First-principles data

GGA-PBEsol predicts that a (110) slab of ScRuNiZn (space group F-43m, No. 216) (6.4 Å film) has a calculated band gap of 0.00 eV.
GGA-PBEsol predicts that Pb2SSe (space group Fmmm) (remark: doubtful: the gap is so narrow that the bands may be inverted) has a hole mass (harmonic mean over directions) of 0.114 m_e.
HISS gives a slab model of the (11-20) surface of ordered Mg0.25Zn0.75Te (about 11 Å thick, with Se for the outermost Te) an electron affinity of 2.90 eV.
r²SCAN gives substitutional Pd on the Ru site (Pd_Ru) (site 3 of 7) in Ru7Ir5 (space group P3m1, No. 156) (3.57% Pd) a lattice constant a of 2.719 Å, a lattice constant c of 25.91 Å, a mean distance from the doped site to its 12 nearest neighbours of 2.704 Å and a change in volume per atom of 0.193 %.
r²SCAN predicts that ordered Rb0.8K0.2F (space group I4/m, No. 87) has a lattice constant a of 8.812 Å and a lattice constant c of 5.583 Å.
HSE predicts that a (11-20) slab of ZrMo2SiC4 (space group P3m1, No. 156) (3.4 Å film) has a work function of 3.57 eV.
r²SCAN predicts that a (101) slab of Fe2PtPdNi2 (space group P4/mmm, No. 123) (10.2 Å film) has a mean distance to the nearest neighbour of 2.465 Å, a distance between the film's outermost nuclei of 8.913 Å and a shortest distance between two atoms of 2.358 Å.
vdW-DF-C09 gives a (11-20) slab of Co2Ag2Cu (space group R3m, No. 160) (8.0 Å film) (remark: doubtful: it includes the strain energy of another functional's geometry) a surface energy of 1.71 J/m2.
rev-vdW-DF2 gives niobium(IV) chloride (space group C2/m, No. 12) a volume of 24.1 Å³/atom. In experiments on it, the volume is 24.57 Å³/atom (diffraction).
GGA-PBEsol gives PbN3Br (space group P2_1/m, No. 11) a mean distance from Pb to its 5 nearest neighbours of 2.814 Å.
r²SCAN predicts that substitutional Zn on the Cu site (Zn_Cu) in YCu6O8Cl (space group Fm-3m, No. 225) (1 in 12) has a lattice constant a of 9.196 Å, a mean distance from the doped site to its 4 nearest neighbours of 2.009 Å and a change in volume per atom of 0.828 %.
r²SCAN gives a (100) slab of Li2CdSiS4 (space group I-4, No. 82) (5.6 Å film) an ionization potential of 5.78 eV.
r2SCAN+SOC gives a (10-10) slab of Ti2CSb (space group P6_3/mmc, No. 194) (5.6 Å film) a work function of 3.19 eV.
GGA-PBEsol predicts that a neutral missing Sr atom (V_Sr) in SrYGa (space group P4/nmm, No. 129) (24-atom cell, from the pure elements) has a formation energy of 2.23 eV.
HSE gives a neutral N interstitial in TaNb2Ir (space group P42/mmc) (32-atom cell) a density of states within about 0.4 eV of the Fermi level of 0.437 states/eV per atom.
r2SCAN+rVV10 predicts that Mn substituting for Zn (site 1 of 2) in Mg2CdZn2O5 (space group Imm2) (1 in 10) (remark: doubtful: it includes the strain energy of another functional's geometry) has a substitution energy of -0.48 eV.
vdW-DF2 gives Fe7Ni (space group P4/mmm, No. 123) a density of states within about 0.4 eV of the Fermi level of 1.041 states/eV per atom, a spin polarisation near the Fermi level of -20.76 % and a largest spin moment on one atom of 2.573 μB.
GGA-PBEsol predicts that substitutional Y on the La site (Y_La) (site 2 of 2) in La6PSb5 (space group C2/m, No. 12) (1 in 18) has a density of states within about 0.4 eV of the Fermi level of 0.231 states/eV per atom.
PET-MAD-S 1.6 (machine-learned potential) gives CsLi2Sb (space group Pmmn, No. 59) a shear modulus (Hill average) of 10.82 GPa, a Young's modulus (Hill average) of 26.31 GPa, a Poisson's ratio (Hill average) of 0.216, a longitudinal speed of sound in a polycrystal of 2.933 km/s, a transverse speed of sound in a polycrystal of 1.765 km/s and an elastic Debye temperature of 182.9 K.
r2SCAN+rVV10 gives a 2D form of Sn2InSbTe5 (space group Cmc2_1, No. 36) (2 layers) an electron affinity of 3.70 eV.
HSE gives a slab model of the (001) surface of ScIrAl2 (about 14 Å thick (on the ordered crystal's own axes), with Si for the outermost Al) a work function of 4.62 eV.
rVV10 predicts that a 2D form of ZrTeS4 (space group C2/m, No. 12) (1 layer) has a hole mass (harmonic mean over directions) of 0.316 m_e.
GGA-PBEsol predicts that SnGe5Se3S3 (space group Cm) has a mean distance from S to its 6 nearest neighbours of 2.735 Å.
GGA-PBEsol gives a (010) slab of K2CdSbH (space group P2_1/m, No. 11) (9.6 Å film) a surface energy of 0.34 J/m2.
r2SCAN+D3(BJ) gives a (11-20) slab of Ca2MgO3 (space group P-3m1, No. 164) (6.5 Å film) an ionization potential of 4.06 eV.
GGA-PBEsol gives a neutral Si-on-Mo antisite (Si_Mo) in W2MoSiC4 (space group P3m1, No. 156) (32-atom cell) a density of states within about 0.4 eV of the Fermi level of 0.478 states/eV per atom.
r²SCAN predicts that a (0001) slab of hexagonal YH3O3 (5.2 Å film) has a surface energy of 0.83 J/m2.
r²SCAN predicts that a (11-20) slab of MgCd2HgTe4 (space group P3m1, No. 156) (9.2 Å film) has a surface energy of 0.23 J/m2.
r2SCAN+D3(BJ) gives a (100) slab of Ga2AlNP2 (space group I-4m2, No. 119) (7.3 Å film) an ionization potential of 5.32 eV.
r²SCAN predicts that Ba3Ta2CrO9 (space group P-3m1, No. 164) has a magnetic moment of 0.13 μB/atom.
vdW-DF-cx gives a (11-20) slab of MgCu2Se2 (space group R-3m, No. 166) (11.7 Å film) an electron affinity of 4.48 eV.
r²SCAN predicts that a neutral Co-on-Cr antisite (Co_Cr) in InCr4CoSe8 (space group F-43m, No. 216) (28-atom cell, from the pure elements) (remark: doubtful: it includes the strain energy of another functional's geometry) has a formation energy of 1.15 eV.